Computed values

PBEsol run on O-substituted wurtzite Al0.75Sc0.25N (anion-site fraction 6.25%) with compensating cation vacancies (cation-site fraction 2.08%), unstressed, disorder represented by a single Al35Sc12N45O3 quasirandom cell (remark: not checked against measurements) finished: lattice constant a = 3.228 Å, lattice constant c = 4.994 Å
LDA run on rutile TiO2 with 2 In for Ti and 1 O vacancy in 8 formula units, lowest arrangement found, stress-free, space group Imm2, the ideal rutile cell's axes a ≤ b (remark: not checked against measurements) finished: lattice constant a = 4.639 Å, lattice constant b = 4.639 Å, lattice constant c = 3.053 Å, volume per formula unit = 32.78 Å³, largest deviation of a cell angle from 90° = 3.7 degrees
HSE06 run on Ni-doped polar orthorhombic Hf0.5Zr0.5O2 (Pca2₁) with Ni on 6.25% of cation sites and charge-compensating vacancies on 3.12% of O sites, unstressed, disorder represented by a single Hf15Zr15Ni2O62 quasirandom cell (remark: not checked against measurements) finished: lattice constant a = 5.234 Å, lattice constant b = 5.047 Å, lattice constant c = 5.084 Å
r2SCAN run on Li2PtSb (space group F-43m, no. 216) finished: lattice constant a = 6.309 Å
LDA run on rutile-structured TiO2 with 4 lanthanum substituted for titanium and 2 missing oxygen atoms per 8 formula units, lowest arrangement found, stress-free, space group Cc, the ideal rutile cell's axes a ≤ b (remark: not checked against measurements; the rutile cell is probably only metastable; the rutile cell is partly reconstructed) finished: lattice constant a = 4.799 Å, lattice constant b = 4.799 Å, lattice constant c = 3.278 Å, volume per formula unit = 37.44 Å³, largest deviation of a cell angle from 90° = 7.1 degrees
r2SCAN run on RhBi3 (space group Pnma), axes b < a < c (remark: without dispersion, so weakly bound layers or chains may lie too far apart) finished: lattice constant a = 8.864 Å, lattice constant b = 4.374 Å, lattice constant c = 11.461 Å
HSE06 (as a correction to r2SCAN forces) run on monoclinic HfO2 (space group P21/c, no. 14) finished: lattice constant a = 5.091 Å, lattice constant b = 5.147 Å, lattice constant c = 5.263 Å, lattice angle β = 99.523 °; vs observed: a = 5.117, b = 5.175, c = 5.291 Å (on the paper's own axes)
r2SCAN run on L12 PdCu3 (space group Pm-3m) finished: lattice constant a = 3.6723 Å; vs observed: a = 3.65 Å (L1_2)
r2SCAN run on BaZnGe (space group P63/mmc) finished: lattice constant a = 4.425 Å, lattice constant c = 9.780 Å; vs observed: a = 4.47, c = 9.62 Å (XRD)
r2SCAN run on NiAs-type IrSb (remark: the lattice has imaginary phonons at 295 K in one or more functionals) finished: lattice constant a = 4.029 Å, lattice constant c = 5.561 Å; vs observed: a = 3.987, c = 5.521 Å (NiAs type)
r2SCAN+rVV10 run on rutile-type TiO2 with 1 substitutional Mg on the Ti sublattice and 1 vacancy on the O sublattice per 8-formula-unit cell, RuO2-clamped (110) epitaxial film, most stable arrangement identified, space group P1, ideal rutile axis convention with a ≤ b (remark: not checked against measurements; for one orientation of the dopants) finished: lattice constant a = 4.503 Å, lattice constant b = 4.507 Å, lattice constant c = 3.106 Å, volume per formula unit = 31.49 Å³, largest deviation of a cell angle from 90° = 2.4 degrees
r2SCAN+rVV10 run on wurtzite GaN with 16.7% Gd on the cation sublattice, (0001) film, εxx = εyy = -3%, single SQS cell (Ga40Gd8N48) (remark: not checked against measurements) finished: lattice constant a = 3.191 Å, lattice constant c = 5.390 Å